Simulation summary

| Formula | Symmetry | Case | observed | Functional | Remark | Result |
|---|---|---|---|---|---|---|
| Cd5HgSe3Te3 | No. 156 | - | - | PET-MAD-S 1.6+D3(BJ) (machine-learned potential) | - | minimum optical phonon frequency ω_min at the Γ point (imaginary modes negative) 13.08 1/cm; average κL at 300 K 1.242 W m⁻¹ K⁻¹; κL perpendicular to c at 300 K 1.308 W m⁻¹ K⁻¹; lattice contribution to the c-axis thermal conductivity at 300 K 1.110 W m⁻¹ K⁻¹; isotopically pure lattice thermal conductivity κ_pure at 300 K, averaged over x, y and z 1.249 W m⁻¹ K⁻¹ |
| MgZnSe2 | R3m | -2.4% biaxial strain in the (0001) plane | - | evGW0@r2SCAN | - | theoretical minimum direct band gap 3.406 eV |
| SrPb5Te6 | No. 12 | - | - | vdW-DF-cx | - | formation energy per atom -0.64 eV per atom |
| MgLaAuGa | No. 216 | - | - | PET-OMat-S (machine-learned potential) | without LO-TO splitting | highest Γ-point phonon frequency 169 1/cm |
| Zn4S2SeTe | No. 160 | - | - | PBEsol | - | Voigt–Reuss–Hill shear modulus 29.49 GPa; Young's modulus (Voigt–Reuss–Hill average) 76.87 GPa; single-crystal elastic constant C11 111.3 GPa; single-crystal elastic constant C12 43.90 GPa; single-crystal elastic constant C13 38.46 GPa |
| KLuTe2 | No. 166 | - | - | SevenNet-l3i5 (machine-learned potential) | - | volume 35.2 Å³/atom |
| K2InI5 | C2 | - | - | PBEsol | - | elastic Debye temperature θD 75.07 K |
| HgP2 | Pna21 | - | - | HISS | - | theoretical bandgap 2.27 eV |
| In3AlP3Sb | No. 25 | under biaxial strain of +3% in the (100) plane, other dimensions fixed | - | HSE06 | without LO-TO splitting | highest Γ-point phonon frequency 352 1/cm |
| Mg6Ag2Pd | No. 164 | - | - | MACE-MPA-0 (machine-learned potential) | - | minimum optical phonon frequency ω_min at the Γ point (imaginary modes negative) 47.12 1/cm |
| YScPtPd | F-43m | - | - | BLYP | - | average DOS within approximately ±0.2 eV of the Fermi level 0.665 states/eV per atom; avg. Fermi velocity vF 5.608 10⁵ m/s |
| Li3VTe4 | No. 215 | - | - | rev-vdW-DF2 | without LO-TO splitting | highest Γ-point phonon frequency 400 1/cm |
| AgCu3Al2 | No. 65 | - | - | r2SCAN+rVV10 | - | average DOS within approximately ±0.2 eV of the Fermi level 0.235 states/eV per atom |
| K2CaCd2Te4 | No. 12 | - | - | MACE-MPA-0 (machine-learned potential) | - | volume 36.5 Å³/atom |
| hexagonal CoNiP | P-62m | - | - | HSE06 | doubtful: it includes the strain energy of another functional's geometry | formation energy per atom -0.37 eV per atom |
| V2C | No. 162 | - | - | r2SCAN | - | room-temperature resistivity 36.7 uOhm cm |
| K3Cd2Cl7 | No. 139 | - | - | vdW-DF-C09 | - | volume 27.5 Å³/atom |
| LaS2 | C2/m | - | LaS2 (Pnma): volume = 22.93 Å³/atom (diffraction) | PBEsol | - | volume 24.9 Å³/atom |
| Ta3In | P4/mmm | -1.2% biaxial strain in the (100) plane | - | HISS+SOC | - | theoretical bandgap 0.00 eV |
| MgSnPSb | I212121 | - | - | PBEsol | - | vt (polycrystal) 2.165 km/s; elastic Debye temperature θD 234.6 K |
| Cu2HfS3 | No. 12 | - | - | PET-OMAD-S (machine-learned potential) | - | bulk modulus 57 GPa |
| InGeTe | No. 166 | - | - | r2SCAN+rVV10 | - | minimum optical phonon frequency ω_min at the Γ point (imaginary modes negative) 32.97 1/cm |
| Cd5S3SeTe | Imm2 | - | - | EV93 | - | CBM effective mass 0.15 m₀ |
| Ta3WCo2 | Fmm2 | -1.5% biaxial strain in the (001) plane | - | r2SCAN | - | volume 14.7 Å³/atom |